Computed values

- 2H-tungsten ditelluride [P6<sub>3</sub>/mmc]: vdW-DF-C09 calculated VBM–CBM gap 0.7 eV [expt.: WTe2 (6-layer polytype, Pmn21): band gap = 0.03 eV (film, doped, 2 layers, 10 K, ARPES)]
- Pb6SSe3Te2 [C2/m]: GFN1-xTB (tight binding) bulk modulus 95 GPa